First-principles data

Q: What does r2SCAN+rVV10 give for BaSrBe2Cl8 (R-3)?
A: The atomic volume is 24 Å³ per atom.

Task: estimate the r2SCAN+rVV10 result for Fr₂KYbCl₆ (Fm-3m).
Answer: atomic volume 34 Å³ per atom

Q: What does DFT-r2SCAN give for Ti₃MoNi (Cmcm)?
A: The atomic volume is 15 Å³ per atom.

Task: estimate the r2SCAN+rVV10 result for C₁₆H₁₄N₂O₅ (P-1).
Answer: atomic volume 9 Å³ per atom

Q: What does r2SCAN+U give for Cu₃Ni₂RhO₆ (C2/m)?
A: The atomic volume is 11 Å³ per atom.

Task: estimate the DFT-r2SCAN result for CeIrSi₃ (I4mm).
Answer: atomic volume 18 Å³ per atom

Task: estimate the DFT-r2SCAN result for Y₂Rh₃IrSi₄ (P-4m2).
Answer: atomic volume 16 Å³ per atom

Task: estimate the DFT-r2SCAN result for K₂PaIrO₆ (Fm-3m).
Answer: atomic volume 14 Å³ per atom

Q: What does r2SCAN+rVV10 give for Rb₃KNp₂Se₆ (C2/m)?
A: The atomic volume is 33 Å³ per atom.

Q: What does DFT-r2SCAN give for Pt₈B₂P (C2/m)?
A: The atomic volume is 14 Å³ per atom.

Task: estimate the DFT-r2SCAN result for Cu₃MgScSe₄ (P-43m).
Answer: atomic volume 22 Å³ per atom

Q: What does DFT-r2SCAN give for Nb₃Te₄ (C2/m)?
A: The atomic volume is 25 Å³ per atom.
Experiment gives Nb3Te4 (P63/m) a volume of 25.69 Å³/atom (diffraction).